Computed values

[AM05] InN, (112̄0) facet, 9.0-Å-thick slab: electron affinity (EA) = 4.92 eV; vs measured: InN (P63mc): electron affinity 5.8 eV
[LDA] alpha-Ga₂O₃ [R3̄c, rhombohedral], (0001) facet, 9.0-Å-thick slab: electron affinity (EA) = 4.38 eV; vs measured: Ga2O3 (β): electron affinity 4 eV (bulk)
[PBE+D3(BJ)] 2H-WSSe [P63mc], sheet, 1 layer (remark: doubtful): electron affinity (EA) = 3.24 eV
[AM05] CdZnS2 [P3m1], (11-20) surface, 8.0 Å film: electron affinity (EA) = 3.81 eV
[PBEsol] ordered In₀.₅Al₀.₅N [P3m1, trigonal], (112̄0) facet, 9.9-Å-thick slab: electron affinity (EA) = 4.33 eV
[r2SCAN+rVV10] CdI2-type HfSe₂, freestanding sheet, thickness of 4 layers: electron affinity (EA) = 5.12 eV
[LDA] SnPbSTe [R3m, rhombohedral], (112̄0) facet, 11.0-Å-thick slab: electron affinity (EA) = 4.24 eV
[PBEsol] ThOSe [P4/nmm], (100) surface, 6.0 Å film: electron affinity (EA) = 2.82 eV
[rSCAN] ZrSSe [P-3m1], sheet, 4 layers: electron affinity (EA) = 5.33 eV
[PBEsol] hexagonal LiIO₃, (101̄0) facet, 4.7-Å-thick slab: electron affinity (EA) = 2.06 eV
[HSE03] GeBi2Se2Te2 [R3m], sheet, 1 layer (remark: doubtful): electron affinity (EA) = 5.51 eV
[SCAN] MoTe₂, freestanding sheet: electron affinity (EA) = 3.82 eV
[revPBE] zinc-blende CdTe [F-43m], (110) surface, 9.4 Å film: electron affinity (EA) = 3.69 eV; vs measured: CdTe (zinc blende, F-43m): electron affinity 4.28 eV (300 K)
[PBE+D3] Na3PS4 [I-43m], (001) surface, 10.4 Å film: electron affinity (EA) = 3.37 eV
[PBE] La₄N₂S₃ [Pnnm, orthorhombic], (100) facet, 6.8-Å-thick slab: electron affinity (EA) = 3.19 eV
[LDA] Ga₃Te₂Se [Cm, monoclinic], freestanding sheet, 1L (remark: doubtful): electron affinity (EA) = 3.96 eV
[PBEsol] GaAlNP [R3m], (11-20) surface, 3.5 Å film: electron affinity (EA) = 3.50 eV
[r²SCAN] Si, (111) facet, H-capped slab of thickness 6.3 Å: electron affinity (EA) = 3.43 eV
[revPBE] BaScO2I [Cmcm], (100) surface, 6.0 Å film: electron affinity (EA) = 3.04 eV
[MS2] hexagonal-diamond Ge [P6₃/mmc, hexagonal], (101̄1) facet, H-capped slab of thickness 17.1 Å: electron affinity (EA) = 3.89 eV
[RPBE] GeBiSbTe₄, freestanding sheet (remark: doubtful): electron affinity (EA) = 3.87 eV
[optB88-vdW] α-quartz SiO2 [P3121], (0001) surface, 9.2 Å film: electron affinity (EA) = 4.96 eV; vs measured: SiO2 (amorphous): electron affinity 0.9 eV (298 K)
[HSE06] ordered In₀.₈Al₀.₂P₀.₆As₀.₄ [R3m, rhombohedral], (112̄0) facet, 8.4-Å-thick slab: electron affinity (EA) = 3.73 eV
[LDA] ScIn₃Te₄, slab model of the (100) surface, ≈8-Å-thick layer: electron affinity (EA) = 4.65 eV
[PBE] ordered GaTe₀.₅Se₀.₂₅S₀.₂₅, freestanding sheet (remark: doubtful): electron affinity (EA) = 3.98 eV
[PBE] InAl₂Sb₃ [P3m1, trigonal], (112̄0) facet, 4.5-Å-thick slab: electron affinity (EA) = 3.70 eV
[HSE06] PtTe₂, P dopant on a Te site (P_Te) in a sheet, x_P = 7.14% (remark: doubtful): electron affinity (EA) = 4.43 eV
[PBEsol] MgTa2O6 [P42/mnm], (100) surface, 9.5 Å film: electron affinity (EA) = 4.85 eV
[HSE06] rock-salt SnSe [Fm-3m], (001) surface, 8.9 Å film: electron affinity (EA) = 3.64 eV; vs measured: SnSe (orthorhombic (GeS-type, Pnma)): electron affinity 4.03 eV ((100) face, photoemission plus optical absorption)
[LDA] cubic diamond (C), (111) facet, H-capped slab of thickness 6.2 Å: electron affinity (EA) = 1.14 eV
[PBE] Ge₂PBr, freestanding sheet: electron affinity (EA) = 3.91 eV
[LDA] ZnSiPAs [R3m, rhombohedral], (112̄0) facet, 3.8-Å-thick slab: electron affinity (EA) = 4.51 eV